DFT results

With PET-OMat-S (machine-learned potential), we obtain for Hf1 Nb1 O4 [No. 115] (at 1.5 gigapascals) an average volume per atom of 11.0 Å^3/atom.
Calculations on O4 Ti1 V1 [No. 14] (ε_[100] = -0.8%, uniaxial) with PET-OMat-S (machine-learned potential) yield an energy relative to the unstrained structure of 0.446 meV/atom and a σ_uniaxial (tensile > 0) of -1.656 GPa.
With r2SCAN0, we obtain for cobalt difluoride [No. 136] a theoretical smallest direct gap of 6.570 eV and a maximum site-projected spin moment of 2.810 Bohr magnetons. In the lab, it shows an ordered moment of 2.57 μB (for Co, at a low temperature).
With PET-OMAD-S (machine-learned potential), we obtain for Al1 Ga5 N6 [No. 8] a lowest q = 0 optical phonon frequency ν_opt (minus sign if imaginary) of 135.0 1/cm.
Calculations on a sheet of BiSbI6 (-0.8% biaxial strain in its plane) with DFT-HSE06 yield a VBM depth below vacuum of 6.62 eV.
Calculations on Al3Ni2 [R-3m] with SevenNet-l3i5 (machine-learned potential) yield an average volume per atom of 13.6 Å^3/atom.
Calculations on nickel cobalt oxide [No. 74] with PBE+U yield an enthalpy of formation of -1.27 eV per atom.
Calculations on cupric sulfide [No. 216] with DFT-PBEsol yield an elastic stiffness c44 of 23.96 GPa, a Poisson's ratio from the Hill-averaged bulk and shear moduli of 0.424, a polycrystalline longitudinal sound velocity of 4.998 km/s, a transverse wave speed cT in a polycrystalline solid of 1.813 km/s and a ΘD (elastic) of 239.1 K.